Computed values

Re3KO2N4 in Cm was studied in r2SCAN+rVV10, where its formation energy equals -0.76 eV per atom.

RbNaCO3 in P63/mmc was studied in r²SCAN, where its bulk modulus equals 43 GPa.

NaCr2O4 in P21/m was studied in r2SCAN+rVV10, where its density equals 3.96 g/cm³, its energy above competing phases equals 52 meV/atom, its cohesive energy equals 5.13 eV/atom and its states at Fermi level equals 0.52 per eV per atom.

Pb2ZnF6 in Fmm2 was studied in HSE, where its net magnetic moment equals 0.00 μB per atom.

MoCr3S6 in R-3 was studied in r²SCAN, where its density equals 4.18 g/cm³, its energy above competing phases equals 52 meV/atom and its cohesive energy equals 4.33 eV/atom.

BeRbH3 perovskite was studied in r²SCAN, where its bulk modulus equals 51 GPa.

KGe2I5 in I4/mcm was studied in HSE, where its calculated least direct gap equals 1.92 eV.

WVGdO6 in P312 was studied in r²SCAN, where its volume equals 12.6 Å³ per atom.

Within r2SCAN+rVV10, GdHBr in R3m is found to have a volume of 20.0 Å³ per atom.

Within HSE, AlNaK2H5 in Pmm2 is found to have a calculated band gap of 0.69 eV.

ZnBeO2 in Pmc21 was studied in GGA-PBE, where its net magnetic moment equals 0.00 μB per atom.

Within r²SCAN, MgSiO6H6 in P1 is found to have a net magnetic moment of 0.00 μB per atom.

Experimentally, Pt3Cs2S4 (Fmmm) has a volume of 26.22 Å³/atom (diffraction). Pt3Cs2S4 in Fmmm was studied in r2SCAN+rVV10, where its volume equals 26.2 Å³ per atom.

ordered Cs0.5K0.5I0.5Br0.5 in Pmmn was studied in GGA-PBE, where its density equals 2.66 g/cm³, its energy above competing phases equals 53 meV/atom and its cohesive energy equals 2.69 eV/atom.

Zn4RbAs3 in R-3m was studied in r2SCAN+rVV10, where its net magnetic moment equals 0.00 μB per atom.

Within r²SCAN, BiAu5K4 in Cm (NSP calculation) is found to have a formation energy of -0.37 eV per atom.

ZnCs2GeO4 in Pc (NSP calculation) was studied in r2SCAN+U, where its density equals 5.38 g/cm³.

VOF in P21/c was studied in r2SCAN+U, where its largest atomic moment equals 1.51 μB, its magnetisation equals 0.70 T and its lead of parallel spins over the best other order equals 1 meV per magnetic atom.

NaPt3H4 in Pm-3n was studied in r²SCAN, where its density equals 13.27 g/cm³, its energy above competing phases equals 193 meV/atom, its cohesive energy equals 3.48 eV/atom and its states at Fermi level equals 0.19 per eV per atom.

Within self-consistent phonons (a learned potential corrected by PBEsol, on DFT's structure as the potential relaxed it when warm), LuLiO2 in I41/amd (temperature: 300) is found to have a lowest static frequency in the superlattice at 300 K by SCPH in a potential corrected to PBEsol of 47 cm⁻¹, a static frequency of the softest mode that doubles the cell at 300 K by SCPH in a potential corrected to PBEsol of 66 cm⁻¹, a static frequency of the lowest optical mode at Γ at 300 K by SCPH in a potential corrected to PBEsol of 119 cm⁻¹, an anharmonicity σ at 300 K by SCPH in a potential corrected to PBEsol of 0.26, a volume at 300 K by SCPH in a potential corrected to PBEsol of 11.82 Å³ per atom and a vibrational free energy at 300 K by SCPH in a potential corrected to PBEsol of 23.4 meV per atom.

Within r2SCAN+U, CrSbF8 in C2/c is found to have a density of 3.30 g/cm³ and an energy above competing phases of 24 meV/atom.

Within GGA-PBE, Al3Mo4Sc2B6 in R-3m is found to have a volume of 12.4 Å³ per atom.

Within r²SCAN, Tl2Cu6Zn2Te9 in Immm is found to have a calculated band gap of 0.00 eV.

Within r2SCAN+U, UAgF6 in P42/mcm is found to have a volume of 16.0 Å³ per atom.

Within HSE, KHgBi in P63/mmc is found to have a formation energy of -0.36 eV per atom.

Within r²SCAN, Al2TlAsO6 in P312 is found to have a formation energy of -2.23 eV per atom.

CoRb2O3 in Cmme was studied in HSE, where its calculated least direct gap equals 3.09 eV and its density equals 3.79 g/cm³.

Within r²SCAN, ZnLi4S3 in P3m1 is found to have a volume of 16.8 Å³ per atom.

ZrLi2Cl6 in R-3 was studied in the RPA on formation and cohesion (on PBEsol's orbitals) (remark: from hcp Zr), where its formation energy by the RPA equals -2.02 eV per atom.

Within r²SCAN, CoHBO3 in Cc is found to have a largest atomic moment of 2.46 μB, a magnetisation of 0.00 T and a lead of parallel spins over the best other order of -12.2 meV per magnetic atom.

HfBaF6 in Fm-3m was studied in r²SCAN, where its formation energy equals -4.12 eV per atom.

Within HSE, TlPbO2Cl in C2/m is found to have a net magnetic moment of 0.00 μB per atom.